First-principles data

Calculations on MgZnIn4Si2N8 in Amm2 with MS2 yield a calculated band gap of 1.00 eV.

Calculations on a ScSbTe(010) slab in Pnma (6.1 Å slab) with r²SCAN yield a work function of 4.69 eV.

With HSE06, we obtain for a Ni substitutional on Rh in MoIr₂Rh in Cmcm (1/8 substitution) a substitution energy of 0.84 eV.

With HSE06, we obtain for a Ba₂As(100) slab in I4/mmm (12.3 Å slab) (remark: doubtful: it includes the strain energy of another functional's geometry) a surface energy of 0.34 J/m2.

With PBEsol, we obtain for a Ru substitutional on Ta (7-fold site) in Ta₃B₄ in Immm (1/15 substitution) a density of states within about 0.4 eV of the Fermi level of 0.302 states/eV per atom.

With HSE12s, we obtain for W5Mo3 in P4/mmm (remark: doubtful) a density of states within about 0.2 eV of the Fermi level of 0.391 states/eV per atom.

Calculations on an In substitutional on Al in ZrRhAl₂ in P4/mmm (1/16 substitution) with PET-OMAD-S (machine-learned potential) yield a substitution energy of 0.97 eV.

Calculations on a neutral Ni antisite on the vanadium site in VNi₆In in P4/mmm (32-atom supercell, elemental reference states) with r²SCAN yield a defect formation energy of 1.62 eV.

With HSE06, we obtain for a Ru substitutional on Ir in Sc₂Ir in Fd3̄m (1/8 substitution) a substitution energy of 1.23 eV.

With MS-PBEl, we obtain for Hf substituting for Ca in Ba2SrCa in Cm (1 in 9) (remark: doubtful: it includes the strain energy of another functional's geometry) a substitution energy of 3.14 eV.

With r2SCAN+rVV10, we obtain for a neutral vacant O site in Ba₄NiO₆ in R3̄c (44-site supercell) a net spin moment of the cell of 2 μB and a largest spin moment on one atom of 0.786 μB.

With LDA, we obtain for a BaBi₂O₆(112̄0) slab in P3̄1m (11.2 Å slab) a calculated smallest direct gap of 1.144 eV. Measurements on bulk BaBi2O6 (P-31m) find an optical gap of 1.93 eV (diffuse reflectance).

With r²SCAN, we obtain for MgSnN2 in I-42d a calculated smallest direct gap of 1.510 eV. Experiment gives MgSnN2 (alloy, Fm-3m) a band gap of 2.3 eV.

With r2SCAN+SOC, we obtain for the neutral C interstitial in Zr₅N₅O₂ in C2/m (36-atom supercell, elemental reference states) a defect formation energy of 2.75 eV.

With r²SCAN, we obtain for MgZnSn2P4O16 in C2/m an energy of formation of -2.34 eV/atom.

With HSE06, we obtain for a BaMg₂AgSi(100) slab in I4mm (6.8 Å slab) a density of states within about 0.2 eV of the Fermi level of 0.520 states/eV per atom.

With r²SCAN, we obtain for V substituting for Y (site 1 of 2) in cubic Y2O3 in Ia-3 (1 in 16) (remark: doubtful) a substitution energy of 3.93 eV.

With optPBE-vdW, we obtain for a neutral Na vacancy in NaCd2GaO4 in I-42m (40-atom cell, from the pure elements) (remark: doubtful: it includes the strain energy of another functional's geometry) a defect formation energy of 4.29 eV.

Calculations on the (10-10) surface of ScAuIn in P63/mmc (12.4 Å film) with HISS yield a density of states within about 0.2 eV of the Fermi level of 0.465 states/eV per atom.

With PBEsol, we obtain for a Ga-III(110) slab in I4/mmm (14.0 Å slab) (remark: doubtful) a density of states within about 0.2 eV of the Fermi level of 0.431 states/eV per atom.

With r2SCAN+D3(BJ)-ATM, we obtain for a Mo₆Ag(010) slab in Fmmm (4.4 Å slab) a work function of 4.39 eV.

Calculations on a ScPbIO₆(112̄0) slab in P312 (8.1 Å slab) with LDA yield a calculated smallest direct gap of 1.950 eV.

With LDA+SOC, we obtain for ordered Mg₂IrGe₀.₅Si₀.₅ in P6̄m2 a density of states within about 0.4 eV of the Fermi level of 0.298 states/eV per atom.

With SOGGA, we obtain for a Sb substitutional on Si (site 2 of 2) in ordered Mg₀.₅Hg₀.₅SiAs₂ in I4̄ (1/16 substitution) (remark: doubtful: the k-mesh, or the interpolation on it, may be too coarse) a substitution energy of 1.27 eV.